Task: estimate the GGA-PBEsol result for Ru2LaP2(101) (space group I4/mmm) (7.5 Å thick).
Answer: average nearest-neighbor distance ⟨d_NN⟩ 2.447 Å, slab thickness between the outermost nuclei 6.402 Å and shortest interatomic distance 2.255 Å

Task: estimate the MACE-MPA-0 (machine-learned potential) result for AlGa2As3 (space group Cc).
Answer: Hill-averaged shear modulus G_H 32.88 GPa, E_Hill 85.61 GPa, highest zone-center phonon frequency of the computed cell 325.2 1/cm, Poisson's ratio (Voigt–Reuss–Hill average) 0.302, estimated Vickers hardness (empirical correlation) 4.964 GPa and longitudinal sound velocity v_l (polycrystalline) 5.032 km s⁻¹

Task: estimate the GGA-PBE result for rock-salt zirconium nitride(001) (11.5 Å thick).
Answer: average nearest-neighbor distance ⟨d_NN⟩ 2.248 Å, slab thickness between the outermost nuclei 9.297 Å and shortest interatomic distance 2.180 Å

Q: What does DFT-LDA give for monoclinic hafnium oxide(010) (space group P21/c) (5.2 Å thick)?
A: The CBM depth below vacuum is 1.67 eV.
In experiments on HfO2 (phase not stated), the electron affinity is 2.7 eV.

Task: estimate the GGA-PBEsol result for a (10-10) film of PdTe2 (palladium ditelluride) (t ≈ 11 Å, outermost Te atoms replaced with Se).
Answer: work function Φ 5.27 eV

Task: estimate the r²SCAN result for Ta substituting for Nb in KSrNbPO6 (space group F-43m) (1 in 4).
Answer: energy of substitution -0.04 eV

Q: What does TPSS give for ordered Ta0.4Nb0.6N(100) (space group C2) (5.2 Å thick)?
A: The theoretical direct gap E_g,dir is 0.229 eV.

Task: estimate the PET-OMat-S (machine-learned potential) result for Cr3Si-type AlMo3.
Answer: mean atomic volume 15.3 Å3/atom

Q: What does GGA-PBE give for ordered Sn0.0625Si0.3125Ge0.625 (space group Imm2)?
A: The formation enthalpy is 0.05 eV/atom.

Task: estimate the optB88-vdW result for a sheet of PdPtAsI (space group R3m) (2 layers) (remark: doubtful).
Answer: work function Φ 4.92 eV

Q: What does GGA-PBEsol give for CdPbTe2(11-20) (space group R-3m) (8.8 Å thick)?
A: The ionization potential is 4.75 eV.

Task: estimate the PBE+D3(BJ) result for ordered Mg0.5Hg0.5S0.75Se0.25(11-20) (space group R3m) (4.2 Å thick).
Answer: CBM depth below vacuum 3.69 eV

Q: What does GGA-PBEsol give for HfZrN2 (space group Pmmn)?
A: The K_0 is 273 GPa.

Q: What does DFT-LDA give for the (101) surface of Li2PdH4 (space group I4/mmm) (3.7 Å film)?
A: The ionization potential is 5.56 eV.

Q: What does r2SCAN+D3(BJ)-ATM give for a sheet of WTaS4 (space group Cm) (2 layers thick)?
A: The cleaving energy is 0.36 J m⁻².

Q: What does GGA-PBEsol give for the point defect Sb_Si (next to 4 C) in ordered Si1.5Ge0.5C (space group I-4m2) (1 out of 15)?
A: The lattice constant a is 3.317 Å, the cell length c is 14.79 Å, the ⟨d_NN⟩ (dopant site, 4-fold coordination) is 2.188 Å and the change in cell volume per atom is 3.557 %.

Task: estimate the rVV10+SOC result for D022 niobium trialuminide(100) (3.8 Å thick).
Answer: work function Φ 4.24 eV

Q: What does r²SCAN give for the neutral point defect v_N (next to 5 Ta and 1 Ti) in Ta2TiN3 (space group I4/mmm) (30-atom host supercell, chemical potentials taken from the elemental phases) (remark: doubtful: it includes the strain energy of another functional's geometry)?
A: The defect formation enthalpy ΔH_f is 0.42 eV.

Task: estimate the GLLB-SC result for GeSiO3 (space group R-3).
Answer: electron band mass 1.03 m0

Task: estimate the GGA-PBE result for MoW2Si6 (space group C2/m).
Answer: lattice constant a 8.513 Å, cell parameter along the b axis 3.227 Å, cell length c 9.684 Å, crystallographic density D_x 8.528 g cm⁻³, average nearest-neighbor distance ⟨d_NN⟩ 2.612 Å and β (conventional cell) 112.3 degrees

Task: estimate the GGA-PBEsol result for rutile-type silica(100) (8.4 Å thick).
Answer: theoretical E_g 4.58 eV
As measured, bulk SiO2 (P42/mnm) has an optical gap of 8.75 eV (single crystal, 290 K, optical absorption threshold).

Task: estimate the HSE result for ordered Ge0.25Si0.75(11-20) (space group P3m1) (H-capped slab of thickness 5.8 Å).
Answer: ionization potential 5.60 eV

Task: estimate the PBE+D3 result for the point defect Cu_Pb in 4H-lead iodide (1 out of 8) (remark: doubtful).
Answer: net μ_spin per cell 1 Bohr magnetons and maximum local spin moment 0.320 Bohr magnetons

Q: What does PBE+D3(BJ) give for a (110) film of InAs (indium arsenide) (t ≈ 9 Å, outermost As atoms replaced with N)?
A: The ionization potential is 4.80 eV.